DFT results

Li2ScMnF7 [Imma] | PBE+U | formation energy -3.43 eV/atom
monoclinic Ge₆S₅Se [P2/m] | SevenNet-0 (machine-learned potential) | formation energy -0.16 eV/atom
monoclinic AlGa₂InSe₆ [Cm] | PBE+D3 | formation energy -0.54 eV/atom
Bi4S3Te3 [Immm] | MACE-MPA-0 (machine-learned potential) | formation energy -0.04 eV/atom
Ni4SiV3 [Pm] | DFT (PBE) (remark: doubtful: it includes the strain energy of another functional's geometry) | formation energy -0.21 eV/atom
AgV5O8 [Pmna] | PBE+U | formation energy -2.17 eV/atom
SiSn [P63mc] | SevenNet-l3i5 (machine-learned potential) | formation energy 0.17 eV/atom
ZrSi3O8 [C2] | DFT (PBE) | formation energy -2.73 eV/atom
wurtzite GaAs [P63mc] | DFT (PBEsol) | formation energy -0.30 eV/atom [observed: GaAs (F-43m): formation enthalpy -17 kcal/mol (298 K)]
cubic Cu₃SbS₄ [I4̄3m] | PET-MAD-S 1.6 (machine-learned potential) | formation energy 0.21 eV/atom [observed: Cu3SbS4 (I-42m): formation enthalpy -248 kJ/mol, or -0.321 eV/atom (powder, 298 K, EMF)]
ThCr2Si2-type TlCo₂S₂ | DFT (PBEsol) (remark: doubtful: it includes the strain energy of another functional's geometry) | formation energy -0.38 eV/atom
orthorhombic TiZr₂NbO₈ [C222] | DFT (PBEsol) | formation energy -3.16 eV/atom
tetragonal AlInYAs₃ [I4mm] | PET-OMAD-S (machine-learned potential) | formation energy -0.51 eV/atom
WMo3Se8 [Pmm2] | DFT-LDA (remark: doubtful: it includes the strain energy of another functional's geometry) | formation energy -0.69 eV/atom
hexagonal Sn₁₁GaNi₁₂Zr₂ [P6̄m2] | DFT (PBE) | formation energy -0.26 eV/atom
monoclinic CuPO₂H₂ [C2/m] | PBE+D4 | formation energy -0.70 eV/atom